Relaxed structures from a DFT study of Co on Zr's site in ZrO2 (P42/nmc)

They can include metastable forms and reference structures, such as a clean host or a free molecule. Learned potentials proposed many of the starting structures, and made any amorphous part.

A periodic cell (CoO40Zr19, charge +4, atomic moments summing to 4.6 μB), relaxed in r2SCAN with forces of up to 0.29 eV/Å left:
60
Lattice="3.6008 7.2017 -5.2272 3.6008 7.2017 5.2272 7.2017 -3.6008 -5.2272" pbc="T T T"
O 9.887 2.809 -8.162
O 7.943 4.381 -7.7
Zr 9.766 4.399 -6.652
Zr 6.212 4.429 -6.559
O 10.115 2.671 -5.526
O 13.633 9.988 -5.535
O 6.349 2.729 -5.393
O 6.339 6.13 -5.388
O 9.992 6.235 -5.411
O 8.248 4.358 -5.136
O 8.105 0.885 -4.992
O 11.889 8.081 -4.983
O 8.113 8.031 -4.943
O 4.825 8.085 -4.761
Zr 8.284 6.126 -4.162
Zr 4.39 6.211 -4.08
Zr 4.581 2.602 -3.982
Zr 8.034 9.92 -4.03
Zr 8.059 2.648 -3.903
Zr 11.566 9.862 -3.877
Zr 8.065 -0.916 -3.843
Zr 11.661 6.454 -3.736
O 2.793 2.891 -3.047
O 6.32 10.158 -3.009
O 9.871 2.711 -2.872
O 6.617 6.85 -2.93
O 6.225 -1.007 -2.805
O 6.293 2.725 -2.776
O 9.775 6.569 -2.761
O 9.704 9.607 -2.78
O 8.033 4.625 -2.524
O 4.706 4.795 -2.482
O 8.134 11.763 -2.484
O 4.496 0.914 -2.372
O 8.028 0.894 -2.371
O 11.785 8.165 -2.348
O 7.1 7.842 -2.202
O 4.559 8.209 -2.11
Zr 2.878 4.524 -1.422
Zr 9.802 4.543 -1.353
Zr 6.288 11.719 -1.407
Zr 6.261 0.838 -1.314
Zr 6.352 4.375 -1.262
Zr 2.691 0.823 -1.236
Zr 10.052 8.065 -1.136
Co 5.814 8.104 -0.804
O 6.404 9.7 -0.464
O 2.87 2.728 -0.427
O 6.214 6.395 -0.287
O 6.368 2.606 -0.192
O 10.042 6.186 -0.17
O 4.646 4.459 0.144
O 7.977 11.595 0.112
O 8.02 4.512 0.161
O 8.319 8.028 0.218
O 4.652 8.161 0.521
Zr 4.492 6.179 1.3
Zr 8.059 6.3 1.305
O 6.276 6.39 2.387
O 4.462 8.326 3.02

A periodic cell (CoO40Zr19, charge +7), relaxed in r2SCAN with forces of up to 0.31 eV/Å left:
60
Lattice="3.6008 7.2017 -5.2272 3.6008 7.2017 5.2272 7.2017 -3.6008 -5.2272" pbc="T T T"
O 10.049 2.889 -7.957
O 10.049 6.007 -7.94
O 8.002 4.446 -7.652
Zr 6.14 4.422 -6.55
Zr 9.71 4.453 -6.458
O 6.233 6.222 -5.46
O 6.108 2.606 -5.34
O 9.983 2.706 -5.288
O 9.932 6.247 -5.328
O 13.514 10.093 -5.342
O 8.111 0.989 -5.162
O 8.028 4.426 -5.1
O 11.888 8.046 -5.065
O 8.061 8.074 -5.1
Zr 8.017 -0.755 -4.053
Zr 4.473 6.237 -4.051
Zr 8.238 9.955 -4.127
Zr 8.065 6.273 -3.997
Zr 8.078 2.696 -3.935
Zr 11.764 9.897 -3.907
Zr 4.59 2.785 -3.757
Zr 11.667 6.379 -3.794
O 2.72 2.598 -2.856
O 6.185 6.36 -2.822
O 9.869 9.824 -2.79
O 6.396 2.744 -2.719
O 9.807 2.796 -2.703
O 9.956 6.424 -2.728
O 4.641 0.812 -2.628
O 6.157 9.303 -2.625
O 8.144 0.808 -2.524
O 4.528 4.446 -2.497
O 8.122 4.673 -2.464
O 11.858 8.179 -2.478
O 7.927 11.607 -2.538
O 8.121 7.822 -2.346
Co 6.584 7.623 -1.557
Zr 10.081 8.187 -1.39
Zr 6.351 0.788 -1.311
Zr 2.684 0.912 -1.303
Zr 6.377 4.453 -1.326
Zr 2.816 4.597 -1.279
Zr 9.82 4.69 -1.282
O 6.074 9.875 -1.265
Zr 6.24 12.056 -1.306
O 4.81 7.822 -1.055
O 6.976 9.096 -0.455
O 6.858 6.432 -0.358
O 6.342 2.591 -0.174
O 2.802 2.835 -0.125
O 9.766 6.495 -0.056
O 4.762 4.632 0.127
O 7.885 11.648 0.113
O 8.049 4.467 0.189
O 1.007 0.99 0.333
O 4.763 8.068 0.333
Zr 8.142 6.117 1.495
Zr 4.397 6.243 1.481
O 6.25 6.259 2.402
O 4.441 8.112 2.877

A periodic cell (CoO40Zr19, charge +7, atomic moments summing to 3.6 μB), relaxed in r2SCAN with forces of up to 0.35 eV/Å left:
60
Lattice="3.6008 7.2017 -5.2272 3.6008 7.2017 5.2272 7.2017 -3.6008 -5.2272" pbc="T T T"
O 10.052 2.895 -8.011
O 10.071 5.944 -7.989
O 8.004 4.379 -7.669
Zr 9.703 4.411 -6.502
O 6.238 6.251 -5.507
O 6.126 2.657 -5.395
O 13.422 9.973 -5.421
O 9.965 2.706 -5.346
O 9.938 6.155 -5.324
O 8.101 1.004 -5.185
O 8.035 4.427 -5.144
O 11.738 8.036 -5.09
O 8.079 8.086 -4.855
Zr 4.395 6.302 -4.178
Zr 7.982 -0.757 -4.128
Zr 8.16 6.223 -4.074
Zr 8.151 9.975 -4.082
Zr 8.025 2.698 -3.943
Zr 4.555 2.909 -3.933
Zr 11.759 6.291 -3.863
Zr 11.715 9.872 -3.943
O 6.119 7.018 -3.057
O 6.116 9.369 -2.982
O 2.809 2.684 -2.787
O 9.866 6.476 -2.768
O 9.818 9.776 -2.816
O 6.278 2.604 -2.737
O 9.744 2.793 -2.723
O 8.101 0.78 -2.55
O 4.656 4.628 -2.61
O 7.831 11.55 -2.586
O 7.955 4.704 -2.535
O 11.883 8.167 -2.526
O 5.646 8.172 -2.36
O 4.545 0.465 -2.144
O 7.946 8.23 -1.655
Zr 2.876 4.589 -1.385
Zr 10.127 8.172 -1.384
Zr 9.723 11.669 -1.427
Zr 6.37 0.759 -1.271
Zr 2.691 0.952 -1.268
Zr 6.332 4.288 -1.311
Zr 9.795 4.65 -1.333
Zr 6.173 11.821 -1.311
O 6.588 6.422 -0.657
Co 6.547 8.128 -0.524
O 6.336 9.867 -0.28
O 6.31 2.584 -0.168
O 2.764 2.825 -0.212
O 9.753 6.467 -0.119
O 7.97 11.737 0.015
O 8.021 4.486 0.144
O 4.695 4.604 0.055
O 0.835 0.996 0.156
O 4.848 8.012 0.207
O 7.626 8.087 0.849
Zr 4.33 6.291 1.409
Zr 8.171 6.123 1.484
O 6.184 6.064 2.239
O 4.441 8.138 2.798

A periodic cell (CoO40Zr19, charge +6, atomic moments summing to 1 μB), relaxed in r2SCAN with forces of up to 0.22 eV/Å left:
60
Lattice="3.6008 7.2017 -5.2272 3.6008 7.2017 5.2272 7.2017 -3.6008 -5.2272" pbc="T T T"
O 10.039 2.881 -7.975
O 10.045 6.007 -7.96
O 8.016 4.454 -7.636
Zr 6.161 4.429 -6.553
Zr 9.733 4.461 -6.44
O 6.224 6.223 -5.473
O 6.112 2.603 -5.356
O 9.936 6.282 -5.352
O 13.546 10.092 -5.362
O 9.942 2.671 -5.307
O 8.089 0.971 -5.153
O 8.048 4.444 -5.073
O 8.063 8.071 -5.1
O 11.913 8.061 -5.053
Zr 8.243 9.926 -4.107
Zr 8.009 -0.756 -4.044
Zr 8.084 2.691 -3.951
Zr 4.49 6.233 -4.039
Zr 8.104 6.302 -3.944
Zr 11.783 9.893 -3.898
Zr 4.599 2.796 -3.757
Zr 11.693 6.366 -3.821
O 2.734 2.615 -2.853
O 6.205 6.368 -2.829
O 9.99 6.389 -2.765
O 9.899 9.835 -2.808
O 6.399 2.76 -2.731
O 9.832 2.79 -2.729
O 4.642 0.814 -2.641
O 6.099 9.318 -2.606
O 8.143 0.825 -2.516
O 4.535 4.461 -2.483
O 11.847 8.164 -2.466
O 7.939 11.582 -2.522
O 8.138 4.667 -2.443
O 8.133 7.881 -2.359
Co 6.548 7.674 -1.56
Zr 10.047 8.169 -1.414
Zr 6.34 0.813 -1.327
Zr 2.69 0.905 -1.288
Zr 6.39 4.504 -1.305
Zr 2.803 4.572 -1.282
Zr 9.841 4.677 -1.293
Zr 6.261 12.058 -1.319
O 6 9.893 -1.234
O 4.746 7.76 -1.06
O 6.852 6.45 -0.352
O 6.929 9.121 -0.437
O 6.329 2.593 -0.185
O 2.8 2.821 -0.125
O 9.77 6.471 -0.081
O 4.753 4.61 0.143
O 7.891 11.648 0.126
O 8.057 4.441 0.205
O 1.026 0.987 0.362
O 4.652 8.057 0.353
Zr 4.419 6.234 1.44
Zr 8.13 6.111 1.467
O 6.251 6.236 2.393
O 4.473 8.103 2.906

A periodic cell (CoO40Zr19, charge +6, atomic moments summing to 2.8 μB), relaxed in r2SCAN with forces of up to 0.23 eV/Å left:
60
Lattice="3.6008 7.2017 -5.2272 3.6008 7.2017 5.2272 7.2017 -3.6008 -5.2272" pbc="T T T"
O 10.047 2.91 -8.033
O 10.083 5.951 -7.993
O 8.013 4.393 -7.643
Zr 6.136 4.464 -6.635
Zr 9.726 4.423 -6.482
O 6.268 6.242 -5.475
O 6.138 2.665 -5.401
O 9.983 2.692 -5.384
O 13.418 9.964 -5.45
O 9.921 6.189 -5.338
O 8.09 1.004 -5.178
O 8.074 4.425 -5.112
O 11.753 8.037 -5.079
O 8.072 8.087 -4.826
Zr 4.392 6.301 -4.165
Zr 7.985 -0.76 -4.141
Zr 8.177 6.224 -4.045
Zr 8.141 9.963 -4.048
Zr 8.053 2.694 -3.926
Zr 4.553 2.899 -3.943
Zr 11.811 6.271 -3.891
Zr 11.719 9.87 -3.93
O 6.107 7.01 -3.064
O 6.091 9.371 -2.957
O 2.823 2.696 -2.765
O 9.808 2.791 -2.773
O 9.903 6.453 -2.782
O 9.838 9.774 -2.826
O 6.296 2.61 -2.745
O 4.655 4.63 -2.589
O 7.866 11.526 -2.556
O 8.127 0.79 -2.544
O 7.978 4.688 -2.511
O 11.881 8.18 -2.513
O 5.642 8.148 -2.343
O 4.567 0.484 -2.124
O 7.938 8.173 -1.675
Zr 2.863 4.554 -1.377
Zr 10.102 8.169 -1.386
Zr 6.388 0.781 -1.272
Zr 2.709 0.921 -1.265
Zr 6.337 4.318 -1.29
Zr 9.833 4.638 -1.349
Zr 6.208 11.783 -1.305
Co 6.619 8.087 -0.58
O 6.438 6.349 -0.477
O 6.32 2.592 -0.168
O 2.734 2.798 -0.197
O 6.392 9.873 -0.239
O 9.765 6.452 -0.129
O 7.996 11.752 0.033
O 4.644 4.543 0.078
O 0.826 0.981 0.152
O 8.025 4.505 0.166
O 4.798 8.056 0.154
O 7.659 8.077 0.83
Zr 4.405 6.308 1.34
Zr 8.172 6.138 1.505
O 6.192 6.094 2.315
O 4.479 8.142 2.794

A periodic cell (CoO40Zr19, charge +6, atomic moments summing to 4.6 μB), relaxed in r2SCAN with forces of up to 0.60 eV/Å left:
60
Lattice="3.6008 7.2017 -5.2272 3.6008 7.2017 5.2272 7.2017 -3.6008 -5.2272" pbc="T T T"
O 10.04 2.892 -8.043
O 10.048 5.942 -8.031
O 8 4.37 -7.646
Zr 9.72 4.432 -6.5
O 6.262 6.235 -5.512
O 13.452 9.947 -5.457
O 6.192 2.718 -5.401
O 9.963 2.685 -5.401
O 9.917 6.218 -5.385
O 8.053 0.995 -5.154
O 8.11 4.44 -5.107
O 11.729 8.061 -5.083
O 8.057 8.096 -4.885
Zr 4.415 6.298 -4.166
Zr 7.976 -0.777 -4.133
Zr 8.183 6.231 -4.074
Zr 8.139 9.968 -4.075
Zr 8.046 2.699 -3.943
Zr 4.586 2.925 -3.923
Zr 11.782 6.294 -3.878
Zr 11.712 9.86 -3.923
O 6.179 6.938 -3.071
O 6.129 9.348 -3.008
O 2.829 2.682 -2.78
O 9.8 2.772 -2.78
O 9.871 6.486 -2.816
O 9.822 9.753 -2.839
O 6.311 2.627 -2.729
O 4.663 4.649 -2.582
O 7.857 11.52 -2.564
O 8.119 0.763 -2.531
O 7.984 4.699 -2.513
O 11.87 8.163 -2.497
O 5.644 8.112 -2.414
O 4.513 0.493 -2.14
O 7.93 8.233 -1.471
Zr 2.866 4.565 -1.392
Zr 9.822 4.614 -1.363
Zr 10.081 8.168 -1.366
Zr 9.722 11.673 -1.43
Zr 6.393 0.817 -1.278
Zr 6.352 4.38 -1.263
Zr 6.205 11.788 -1.305
Zr 2.648 0.956 -1.241
Co 6.506 8.091 -0.511
O 6.469 6.362 -0.343
O 6.301 2.621 -0.178
O 2.715 2.818 -0.214
O 9.806 6.388 -0.185
O 6.323 9.869 -0.179
O 7.989 11.742 0.024
O 4.627 4.547 0.075
O 0.87 0.962 0.165
O 8.061 4.442 0.151
O 4.727 8.068 0.186
O 8.03 8.09 0.926
Zr 4.385 6.296 1.333
Zr 8.137 6.083 1.438
O 6.181 6.078 2.286
O 4.46 8.159 2.793

A periodic cell (CoO40Zr19, charge -5), relaxed in r2SCAN with forces of up to 0.21 eV/Å left:
60
Lattice="3.6008 7.2017 -5.2272 3.6008 7.2017 5.2272 7.2017 -3.6008 -5.2272" pbc="T T T"
O 9.936 2.349 -8.268
O 8.282 4.496 -7.648
Zr 6.421 4.494 -6.54
Zr 9.956 4.687 -6.367
O 6.514 2.665 -5.696
O 9.599 2.712 -5.716
O 13.604 9.821 -5.564
O 6.236 6.266 -5.463
O 9.696 6.493 -5.35
O 11.651 8.157 -5.056
O 8.068 0.788 -4.954
O 4.623 4.379 -4.908
O 8.075 4.593 -4.947
O 7.836 8.087 -4.869
Zr 11.669 6.284 -4.081
Zr 8.133 2.679 -4.039
Zr 4.553 6.25 -3.974
Zr 8.151 9.873 -3.984
Zr 11.755 9.858 -3.894
Zr 8.175 -0.982 -3.755
Zr 4.402 2.636 -3.808
Zr 8.094 6.367 -3.779
O 9.935 10.289 -3.061
O 6.323 2.679 -3.032
O 9.927 2.809 -3.033
O 6.462 10.161 -2.966
O 6.262 6.128 -2.862
O 6.271 -0.692 -2.824
O 2.555 2.702 -2.823
O 9.943 6.123 -2.818
O 4.279 7.993 -2.491
O 8.368 8.161 -2.477
O 8.182 1.14 -2.422
O 11.548 8.153 -2.407
O 4.479 4.328 -2.258
O 8.076 4.467 -2.326
O 4.497 1.162 -2.181
O 8.17 11.926 -2.233
Zr 6.427 0.944 -1.427
Zr 9.922 4.365 -1.401
Zr 2.607 4.488 -1.323
Zr 6.272 4.587 -1.288
Co 5.209 9.077 -1.317
Zr 6.315 11.543 -1.314
Zr 2.715 0.901 -1.212
Zr 9.863 7.944 -1.189
O 6.149 2.701 -0.361
O 2.678 2.716 -0.255
O 9.884 6.125 -0.223
O 6.338 9.886 -0.1
O 6.364 6.177 -0.048
O 8.158 4.366 0.195
O 0.982 0.877 0.284
O 4.352 4.58 0.295
O 8.38 8.065 0.433
O 4.183 7.959 0.456
Zr 8.153 6.166 1.209
Zr 4.699 6.261 1.439
O 6.518 6.348 2.472
O 4.573 7.936 2.95

A periodic cell (CoO40Zr19, charge -4, atomic moments summing to 1.2 μB), relaxed in r2SCAN with forces of up to 0.16 eV/Å left:
60
Lattice="3.6008 7.2017 -5.2272 3.6008 7.2017 5.2272 7.2017 -3.6008 -5.2272" pbc="T T T"
O 9.893 2.28 -8.335
O 8.242 4.491 -7.656
Zr 6.376 4.506 -6.535
Zr 9.916 4.716 -6.423
O 9.624 2.751 -5.755
O 6.506 2.691 -5.638
O 13.659 9.82 -5.644
O 6.215 6.291 -5.484
O 9.744 6.507 -5.377
O 8.077 4.618 -4.971
O 11.712 8.125 -5.025
O 8.086 0.821 -4.935
O 4.615 4.381 -4.927
O 7.833 8.121 -4.852
Zr 8.143 2.716 -4.032
Zr 4.52 6.278 -3.989
Zr 11.681 6.296 -3.978
Zr 8.078 9.9 -3.919
Zr 11.68 9.867 -3.899
Zr 8.127 -0.98 -3.832
Zr 4.424 2.643 -3.777
Zr 8.071 6.388 -3.794
O 9.955 2.932 -3.122
O 6.352 2.658 -2.973
O 9.894 10.216 -2.99
O 6.249 6.108 -2.892
O 9.921 6.114 -2.85
O 6.289 -0.712 -2.824
O 2.588 2.729 -2.768
O 6.343 9.965 -2.824
O 4.229 7.931 -2.556
O 8.251 1.115 -2.387
O 8.324 8.132 -2.446
O 11.535 8.107 -2.387
O 8.074 4.461 -2.326
O 8.108 11.858 -2.289
O 4.511 1.123 -2.172
O 4.491 4.321 -2.241
Zr 6.461 0.978 -1.42
Zr 9.939 4.392 -1.422
Zr 2.612 4.508 -1.324
Zr 6.288 4.574 -1.301
Co 5.326 8.923 -1.312
Zr 2.72 0.932 -1.217
Zr 9.837 7.999 -1.183
Zr 6.352 11.503 -1.207
O 6.207 2.697 -0.287
O 2.658 2.729 -0.199
O 9.902 6.168 -0.239
O 6.36 6.171 -0.069
O 6.397 9.843 -0.019
O 0.945 0.896 0.221
O 8.204 4.376 0.207
O 4.326 4.572 0.318
O 4.3 8.056 0.304
O 8.39 8.069 0.461
Zr 8.138 6.183 1.213
Zr 4.685 6.301 1.38
O 6.468 6.321 2.451
O 4.596 8.017 2.87

A periodic cell (CoO40Zr19, charge +6, atomic moments summing to 1 μB), relaxed in r2SCAN with forces of up to 0.42 eV/Å left:
60
Lattice="3.6008 7.2017 -5.2272 3.6008 7.2017 5.2272 7.2017 -3.6008 -5.2272" pbc="T T T"
O 10.031 2.898 -8.013
O 10.097 5.982 -7.978
O 8.031 4.433 -7.611
Zr 6.157 4.476 -6.6
Zr 9.713 4.47 -6.434
O 6.095 2.653 -5.465
O 6.246 6.277 -5.502
O 13.425 10.013 -5.43
O 9.98 2.717 -5.329
O 9.895 6.258 -5.323
O 8.092 1.041 -5.187
O 11.866 7.993 -5.09
O 8.038 8.096 -5.069
O 8.026 4.482 -5.047
Zr 8.043 -0.729 -4.15
Zr 4.48 6.33 -4.079
Zr 8.159 9.897 -4.05
Zr 4.529 2.838 -3.969
Zr 11.765 9.887 -3.966
Zr 8.062 2.728 -3.937
Zr 8.012 6.355 -3.934
Zr 11.63 6.342 -3.831
Zr 4.647 -1.118 -3.677
O 2.752 2.527 -3.057
O 6.179 9.561 -3.131
O 9.935 9.885 -2.898
O 6.303 2.697 -2.818
O 9.873 6.43 -2.763
O 6.16 6.785 -2.836
O 9.782 2.74 -2.736
O 4.566 4.511 -2.57
O 8.093 0.816 -2.53
O 8.018 4.672 -2.453
O 11.853 8.143 -2.514
O 7.952 11.623 -2.545
O 4.62 0.697 -2.428
O 8.129 8.26 -2.44
Co 6.451 8.414 -1.812
Zr 2.752 0.924 -1.397
Zr 6.322 4.274 -1.357
Zr 2.846 4.651 -1.356
Zr 10.06 8.188 -1.445
Zr 6.356 0.754 -1.313
Zr 9.837 4.633 -1.311
Zr 6.212 11.839 -1.329
O 4.7 8.165 -1.183
O 6.671 9.749 -0.688
O 2.783 2.832 -0.391
O 6.887 7.243 -0.412
O 6.369 2.554 -0.241
O 9.82 6.435 -0.142
O 4.764 4.648 0.082
O 7.964 11.748 0.092
O 0.87 0.985 0.204
O 7.931 4.559 0.181
O 4.72 8.091 0.242
O 7.846 7.815 0.294
Zr 4.373 6.239 1.451
O 6.258 6.231 2.3
O 4.427 8.114 2.789

A periodic cell (CoO40Zr19, charge +6, atomic moments summing to 2.8 μB), relaxed in r2SCAN with forces of up to 0.28 eV/Å left:
60
Lattice="3.6008 7.2017 -5.2272 3.6008 7.2017 5.2272 7.2017 -3.6008 -5.2272" pbc="T T T"
O 10.026 2.897 -8.02
O 10.088 5.989 -7.985
O 8.036 4.439 -7.612
Zr 6.163 4.478 -6.609
Zr 9.715 4.469 -6.428
O 6.101 2.658 -5.465
O 6.245 6.266 -5.492
O 13.443 10.009 -5.431
O 9.973 2.705 -5.333
O 9.887 6.264 -5.324
O 8.083 1.033 -5.187
O 11.875 7.992 -5.082
O 8.025 8.097 -5.07
O 8.03 4.478 -5.042
Zr 8.039 -0.736 -4.145
Zr 4.475 6.328 -4.088
Zr 8.161 9.898 -4.051
Zr 4.525 2.833 -3.973
Zr 11.763 9.887 -3.967
Zr 8.065 2.723 -3.944
Zr 8.034 6.355 -3.944
Zr 11.634 6.338 -3.833
Zr 4.637 -1.115 -3.691
O 6.184 9.568 -3.134
O 2.75 2.546 -3.041
O 9.942 9.892 -2.897
O 6.302 2.693 -2.82
O 9.88 6.428 -2.767
O 6.166 6.814 -2.835
O 9.78 2.741 -2.737
O 4.576 4.526 -2.579
O 8.088 0.816 -2.535
O 11.853 8.147 -2.509
O 8.133 8.272 -2.451
O 7.952 11.622 -2.543
O 4.613 0.693 -2.411
O 8.014 4.687 -2.446
Co 6.441 8.397 -1.824
Zr 2.745 0.918 -1.383
Zr 2.853 4.646 -1.357
Zr 10.053 8.186 -1.449
Zr 6.354 0.754 -1.318
Zr 6.321 4.264 -1.346
Zr 9.834 4.63 -1.315
Zr 6.209 11.83 -1.334
O 4.685 8.158 -1.184
O 6.653 9.738 -0.7
O 2.793 2.837 -0.389
O 6.924 7.245 -0.415
O 6.366 2.543 -0.24
O 9.816 6.431 -0.151
O 4.774 4.656 0.085
O 7.96 11.742 0.088
O 0.888 0.986 0.213
O 7.939 4.546 0.179
O 4.703 8.087 0.246
O 7.826 7.846 0.338
Zr 4.372 6.24 1.45
O 6.257 6.23 2.3
O 4.429 8.11 2.793

A periodic cell (CoO40Zr19, charge +4, atomic moments summing to 2.7 μB), relaxed in r2SCAN with forces of up to 0.36 eV/Å left:
60
Lattice="3.6008 7.2017 -5.2272 3.6008 7.2017 5.2272 7.2017 -3.6008 -5.2272" pbc="T T T"
O 9.93 2.924 -8.031
O 9.993 6.121 -7.968
O 7.928 4.511 -7.615
Zr 6.153 4.539 -6.52
Zr 9.649 4.55 -6.518
O 6.051 6.341 -5.562
O 6.184 2.78 -5.394
O 9.989 2.835 -5.408
O 13.46 10.033 -5.43
O 9.931 6.29 -5.328
O 8.06 1.068 -5.075
O 8.061 4.574 -5.039
O 11.889 8.047 -5.028
O 8.009 8.12 -4.903
Zr 8.169 10.046 -4.066
Zr 8.005 -0.692 -4.021
Zr 4.46 6.287 -3.994
Zr 8.129 2.821 -3.886
Zr 8.121 6.355 -3.856
Zr 11.712 9.923 -3.922
Zr 4.58 2.791 -3.777
Zr 11.644 6.367 -3.779
O 6.278 5.887 -3.07
O 2.7 2.682 -2.888
O 6.286 9.84 -2.925
O 9.929 2.709 -2.841
O 6.363 2.803 -2.785
O 9.797 9.764 -2.835
O 9.868 6.504 -2.727
O 8.077 0.921 -2.453
O 8.087 11.73 -2.485
O 4.441 4.493 -2.387
O 8.209 4.532 -2.364
O 11.754 8.211 -2.398
O 4.612 0.893 -2.321
O 5.2 7.605 -2.136
O 7.841 7.801 -2.094
O 6.308 9.773 -1.483
Zr 6.34 4.496 -1.356
Zr 6.288 11.971 -1.379
Zr 2.709 0.97 -1.319
Zr 2.727 4.626 -1.292
Zr 9.932 8.251 -1.312
Zr 6.379 0.841 -1.238
Zr 9.879 4.676 -1.17
Co 6.434 7.985 -0.981
O 6.453 6.328 -0.283
O 6.338 2.653 -0.196
O 2.698 2.837 -0.203
O 9.803 6.508 -0.102
O 4.626 4.618 0.164
O 7.828 11.639 0.188
O 8.062 4.554 0.277
O 4.907 8.27 0.276
O 7.725 8.29 0.338
O 0.82 1.026 0.41
Zr 4.529 6.419 1.288
Zr 8.055 6.361 1.346
O 6.274 6.468 2.353
O 4.417 8.224 2.925

A periodic cell (CoO40Zr19, charge -3, atomic moments summing to 2 μB), relaxed in r2SCAN with forces of up to 0.13 eV/Å left:
60
Lattice="3.6008 7.2017 -5.2272 3.6008 7.2017 5.2272 7.2017 -3.6008 -5.2272" pbc="T T T"
O 9.891 2.446 -8.179
O 8.173 4.436 -7.556
Zr 6.359 4.495 -6.526
Zr 9.93 4.553 -6.479
O 6.486 2.7 -5.558
O 9.852 2.68 -5.564
O 6.36 6.321 -5.511
O 9.833 6.366 -5.525
O 13.561 9.819 -5.521
O 8.125 8.159 -5.005
O 8.142 0.848 -4.907
O 4.641 4.463 -4.926
O 8.135 4.525 -4.901
O 11.616 8.1 -4.945
Zr 8.1 -0.944 -3.899
Zr 4.436 2.683 -3.899
Zr 8.117 2.705 -3.916
Zr 4.508 6.303 -3.911
Zr 11.738 6.292 -3.934
Zr 8.134 6.387 -3.943
Zr 8.107 9.918 -3.885
Zr 11.71 9.898 -3.929
O 6.335 5.973 -2.96
O 6.3 -0.846 -2.902
O 6.297 2.555 -2.945
O 9.961 2.673 -2.947
O 9.903 6.095 -2.915
O 6.3 9.894 -2.867
O 9.94 9.948 -2.914
O 2.674 2.651 -2.792
O 4.454 0.86 -2.35
O 4.336 8.01 -2.438
O 8.268 8.067 -2.442
O 8.149 0.876 -2.297
O 8.107 4.276 -2.259
O 4.496 4.364 -2.271
O 11.658 7.995 -2.329
O 8.125 11.601 -2.281
Co 6.305 7.852 -2.096
Zr 6.304 0.966 -1.353
Zr 9.932 4.421 -1.352
Zr 2.713 0.921 -1.27
Zr 2.664 4.481 -1.299
Zr 6.305 4.587 -1.256
Zr 9.878 8.078 -1.26
Zr 6.334 11.563 -1.262
O 6.308 2.735 -0.287
O 9.941 6.235 -0.308
O 2.707 2.68 -0.219
O 6.344 6.32 -0.241
O 6.31 9.953 -0.082
O 0.906 0.87 0.229
O 4.484 4.515 0.31
O 8.169 4.483 0.294
O 4.282 8.121 0.325
O 8.358 8.122 0.335
Zr 8.095 6.338 1.252
Zr 4.557 6.355 1.263
O 6.328 6.191 2.334
O 4.569 8.006 2.88

A periodic cell (CoO40Zr19, charge -3, atomic moments summing to 2 μB), relaxed in r2SCAN with forces of up to 0.16 eV/Å left:
60
Lattice="3.6008 7.2017 -5.2272 3.6008 7.2017 5.2272 7.2017 -3.6008 -5.2272" pbc="T T T"
O 9.873 2.551 -8.165
O 8.163 4.533 -7.579
Zr 10.003 4.551 -6.551
Zr 6.374 4.513 -6.511
O 9.765 2.73 -5.589
O 9.81 6.348 -5.565
O 6.404 2.695 -5.545
O 6.333 6.342 -5.511
O 13.493 9.856 -5.525
O 4.59 4.498 -4.988
O 8.076 8.161 -5.012
O 8.114 0.874 -4.91
O 8.043 4.53 -4.922
O 11.438 8.158 -4.885
Zr 8.08 6.362 -3.957
Zr 8.102 -0.979 -3.943
Zr 4.46 2.73 -3.92
Zr 8.106 2.703 -3.93
Zr 4.509 6.328 -3.9
Zr 11.68 6.314 -3.944
Zr 8.114 9.942 -3.946
Zr 11.695 9.926 -3.932
O 9.944 2.721 -2.952
O 6.298 6.105 -2.961
O 6.286 10.069 -2.968
O 6.321 -0.765 -2.924
O 2.667 2.686 -2.868
O 6.268 2.67 -2.948
O 9.868 6.171 -2.924
O 9.912 9.991 -2.9
O 4.4 8.074 -2.526
O 8.203 8.065 -2.508
O 4.482 0.953 -2.354
O 8.18 11.789 -2.374
O 8.124 1.036 -2.268
O 8.088 4.391 -2.298
O 4.463 4.453 -2.332
O 11.639 8.044 -2.318
Zr 9.904 4.46 -1.366
Zr 6.389 11.704 -1.382
Zr 2.709 0.916 -1.339
Zr 6.303 0.988 -1.334
Zr 2.652 4.51 -1.296
Zr 6.277 4.632 -1.328
Zr 9.855 8.094 -1.307
Co 6.919 8.749 -1.254
O 2.653 2.681 -0.29
O 6.212 2.815 -0.295
O 9.93 6.274 -0.329
O 6.298 6.234 -0.14
O 6.136 10.1 -0.144
O 0.893 0.862 0.181
O 4.34 4.547 0.263
O 8.196 4.501 0.277
O 4.288 8.122 0.293
O 8.225 8.108 0.312
Zr 8.096 6.311 1.283
Zr 4.598 6.353 1.268
O 6.352 6.341 2.382
O 4.527 8.079 2.846
